With B3PW91, we obtain for tetragonal Cu2MgGeSe4 (No. 121) (on the lattice of Cu2CdGeSe4) a calculated electronic band gap of 1.44 eV.
Calculations on hexagonal Hf2Mn2Al3 (No. 191) with GGA-PBEsol (remark: not the ground state) yield a B0 of 108 GPa.
Calculations on SnGeO2 (P4mm) (-3% biaxial strain in the (001) plane) with rVV10 (remark: doubtful) yield a minimum optical phonon frequency ω_min at the Γ point (imaginary modes negative) of 107.3 cm⁻¹.
Calculations on rhombohedral CdTl4P4S (No. 160) with PET-OMAD-S (machine-learned potential) yield a minimum optical phonon frequency ω_min at the Γ point (imaginary modes negative) of 27.12 cm⁻¹.
With GGA-PBEsol, we obtain for Mg3Ga (I4/mmm) a V/N of 20.3 Å^3/atom.
With DD-RSH-CAM, we obtain for chalcopyrite MgSnP2 a calculated minimum vertical band gap of 2.130 eV.
With rVV10, we obtain for orthorhombic La3Y3Zn3Mg2Al (No. 44) a DOS within ~0.4 eV of EF of 0.950 states/eV per atom.
Calculations on orthorhombic Zr2PtPd (No. 38) with MACE-MPA-0 (machine-learned potential) yield a B0 of 134 GPa.
Calculations on tetragonal CaMg2NSb (No. 123) with MN15 yield an onset of the high-absorption region (α ≥ 10/μm) of 2.576 eV, a reflectance R at λ = 589 nm of 26.87 %, a real part of the complex refractive index at 589 nm of 3.152, a k (589 nm) of 0.001, a real part of the complex refractive index at 193 nm of 2.332 and a k (193 nm) of 2.536.
Calculations on monoclinic Pb2CdSn3S6 (No. 12) with SevenNet-l3i5 (machine-learned potential) yield a V/N of 25.5 Å^3/atom.
With WC, we obtain for Ni2In-type MnCoGe a DOS within ~0.2 eV of EF of 0.831 states/eV per atom, a DOS spin polarization near EF of -28.31 % and a highest spin moment of any atom of 2.879 μB. As measured, MnCoGe (P63/mmc) has an ordered moment of 2.4 μB (hexagonal Ni2In-type, for Mn, NMR).
Calculations on orthorhombic La3YAs4 (No. 65) with HSE yield a B0 of 72 GPa.
Calculations on tetragonal LaLuCu2O2Te2 (No. 99) with MACE-MPA-0 (machine-learned potential) yield a minimum optical phonon frequency ω_min at the Γ point (imaginary modes negative) of 34.42 cm⁻¹.
With r2SCAN+SOC, we obtain for Zr4AuGe (I422) a V/N of 20.6 Å^3/atom.
Calculations on monoclinic Pb5CdSe6 (No. 12) with GGA-PBEsol yield an elastic-constant Debye temperature TD of 195.2 K.
Calculations on monoclinic Pt6CdAg3 (No. 6) (+0.75% biaxial strain in the (010) plane) with HSE yield a V/N of 16.1 Å^3/atom.